First-principles data

At the PBEsol level, Ta3NbN4O4 (Cm) (+1% biaxial strain in the (001) plane) shows an effective mass of electrons of 1.20 m₀. At the GFN1-xTB (tight binding) level, B6N5P (Amm2) shows a mean atomic volume of 10 A^3/atom. According to PBE, pyrite-type PtP2 has a mean atomic volume of 16 A^3/atom. In experiments on PtP2 (Pa-3), the volume is 15.40 Å³/atom (diffraction). According to PET-OMAD-S (machine-learned potential), ZrW2MoN4 (P3m1) has an arithmetic mean of the Voigt and Reuss shear moduli of 213.2 GPa, a Hill Young's modulus EH of 524.3 GPa, an elastic constant C11 of 527.4 GPa, an elastic constant C12 of 185.7 GPa, an elastic constant C13 of 208.9 GPa and an elastic constant C33 of 672.5 GPa. At the PBEsol level, L12 PtNi3 (Pm-3m) (remark: without LO-TO splitting) shows an ω_max(Γ) of 265 cm-1. At the PET-MAD-S 1.6+D3(BJ) (machine-learned potential) level, In4GaPSb4 (Cm) shows an arithmetic mean of the Voigt and Reuss shear moduli of 23.65 GPa, a Hill Young's modulus EH of 61.08 GPa, a Poisson's ratio νH in the Hill approximation of 0.291, an empirical-model Hv of 3.571 GPa, a longitudinal wave velocity of the polycrystalline aggregate of 3.794 km/s and a vt (polycrystal) of 2.058 km/s. According to HSE06@PBE, BAlNP (R3m) (+2% biaxial strain parallel to (0001)) has a calculated minimum direct band gap of 2.467 eV. At the SevenNet-0 (machine-learned potential) level, TaNb3C2N2 (C2/m) (+3% biaxial strain parallel to (100)) shows an elastic strain energy of 19.91 meV atom⁻¹ and an avg. in-plane stress (+ = tension) of 9.508 GPa. At the rev-vdW-DF2 level, PbSi4C3Ge2 (R3m) (at 6 GPa) shows a density of states within about 0.2 eV of the Fermi energy of 0.201 states/eV per atom. According to PBE, B2 FeRh (-3% biaxial strain parallel to (001)) has a total magnetic moment per atom of 2.1 μB/atom. In experiments on unstrained FeRh (CsCl-type, Pm-3m), the saturation moment per atom is 1.85 μB (polycrystal, 52.0 at.% Rh; high-temperature ferromagnetic phase, extrapolated to 0 K, magnetization). At the r2SCAN level, CdIn2HfO6 (P-6m2) shows a density of states within about 0.2 eV of the Fermi energy of 0.103 states/eV per atom. At the LDA level, Pt2Si (P6_3/mmc) (20 GPa) shows a mean atomic volume of 13 A^3/atom. In experiments on Pt2Si (I4/mmm) at ambient pressure, the volume is 15.49 Å³/atom (diffraction). At the HSEsol level, TiGe (F-43m) shows a calculated Eg of 0.6 eV. According to MACE-MPA-0 (machine-learned potential), Ag4GaAl7 (R3m) (remark: without LO-TO splitting) has an ω_max(Γ) of 237 cm-1. According to MACE-MPA-0+D3(BJ) (machine-learned potential), wurtzite InSb (P6_3mc) has a bulk modulus K of 44 GPa. In experiments on InSb (F-43m), the bulk modulus is 46.6 GPa (300 K, from measured elastic constants). According to WC, ZnGa2 (P4/mmm) (remark: doubtful) has a density of states within about 0.2 eV of the Fermi energy of 0.304 states/eV per atom and an average Fermi velocity of 12.94 10⁵ m/s. According to PBE, Pb2SnTiO6 (Pmm2) (+1.6% biaxial strain parallel to (001)) has a distance from Ti to its farthest first-shell neighbor of 1.734 angstrom and a strain perpendicular to the (001) plane of -4.294 %. At the PBE+D3(BJ) level, GeBi2I2 (R-3m) (-2.4% biaxial strain parallel to (0001)) shows a strain perpendicular to the (0001) plane of 1.911 %. According to PBEsol, α-quartz GeO2 (P3121) has a mean atomic volume of 14 A^3/atom. Experiment gives it a volume of 13.53 Å³/atom (diffraction). At the PBE level, scheelite-type NaO4I (I41/a) (-3% biaxial strain in the (001) plane) shows a strain perpendicular to the (001) plane of 3.141 %. At the PET-OMAD-S (machine-learned potential) level, Sn2Si4C5Ge (Cm) shows a formation energy from the elements of 0.2 eV per atom. According to MACE-MPA-0 (machine-learned potential), TiTaC2 (P4/mmm) (uniaxially strained by +1% along [100]) has a min. optical phonon freq. at Γ (imag. as negative) of 188.4 cm-1. According to MACE-MPA-0 (machine-learned potential), ZrAl (R-3m) has a mean atomic volume of 20 A^3/atom. According to PBE+D4, chalcopyrite AgInSe2 (I-42d) has a min. optical phonon freq. at Γ (imag. as negative) of 17.41 cm-1.